Within GGA-PBE, trigonal Cd2SeTe [P3m1] is found to have an a-axis length of 4.537 Å and a unit-cell parameter c of 7.423 Å.
Within GGA-PBE, a V_Hg[0] center (site 2 of 2) in trigonal CdHgZnS3 [P3m1] (36-atom supercell) is found to have an average outward movement of the atoms coordinating the defect site of -0.174 Å and a largest displacement magnitude among host-lattice atoms of 0.192 Å.
β-SbO2 [C2/c] was studied in GGA-PBEsol, where its theoretical minimum direct band gap equals 2.277 eV. Measurements on SbO2 (Pna21) find a band gap of 3.26 eV (powder, UV-vis absorption at room temperature).
Within PET-MAD-S 1.6 (machine-learned potential), GaAlP2 [Pmc21] is found to have a shear modulus (VRH average) of 48.54 GPa and a Young's modulus (Voigt–Reuss–Hill average) of 121.3 GPa.